DFT results

Task: estimate the DFT (r2SCAN) result for aluminum titanium oxide (AlTi₂O₅) (C2/m, No. 12).
Answer: bulk modulus B 203 GPa

Q: What does DFT (r2SCAN) give for MgZn4O5 (Cmc21)?
A: The bulk modulus B is 144 GPa.

Task: estimate the r2SCAN+rVV10 result for Cu₂ZnSiTe₂S₂ (C2, No. 5).
Answer: bulk modulus B 73 GPa

Task: estimate the r2SCAN+U result for thallium molybdenum fluoride (Tl₂MoF₅) (C2/c, No. 15).
Answer: bulk modulus B 31 GPa

Task: estimate the r2SCAN+rVV10 result for barium bismuth fluoride (Ba₅Bi₃F) (I4/mcm, No. 140).
Answer: bulk modulus B 28 GPa

Q: What does r2SCAN+rVV10 give for CoPd₃Bi₈ intermetallic (P2/m, No. 10)?
A: The bulk modulus B is 83 GPa.

Q: What does DFT (r2SCAN) give for Zr₄CN₃ (C2/m, No. 12)?
A: The bulk modulus B is 254 GPa.

Q: What does DFT (r2SCAN) give for GdPt₂In₇ intermetallic (I4/mmm, No. 139)?
A: The bulk modulus B is 84 GPa.

Q: What does DFT (r2SCAN) give for indium gallium phosphide (In₂GaP₃) (I4̄m2, No. 119)?
A: The bulk modulus B is 74 GPa.

Task: estimate the DFT (r2SCAN) result for Ba₃Al₅ intermetallic (P6₃/mmc, No. 194).
Answer: bulk modulus B 36 GPa

Q: What does DFT (r2SCAN) give for YCu₄Be intermetallic (P6̄m2, No. 187)?
A: The bulk modulus B is 120 GPa.

Task: estimate the DFT (r2SCAN) result for indium gallium telluride (InGa₃Te₄) (P6₃mc, No. 186).
Answer: bulk modulus B 17 GPa

Task: estimate the DFT (r2SCAN) result for θ-TaN (P6̄m2, No. 187).
Answer: bulk modulus B 361 GPa
As measured, it has a bulk modulus of 351 GPa (powder, in situ high-pressure X-ray diffraction).

Task: estimate the r2SCAN+rVV10 result for Nd₃SbO₃ (C2/m, No. 12).
Answer: bulk modulus B 97 GPa

Q: What does r2SCAN+U give for CuNi9O10 (P-1)?
A: The bulk modulus B is 209 GPa.

Q: What does DFT (r2SCAN) give for ZnBeGe2N4 (Pc)?
A: The bulk modulus B is 195 GPa.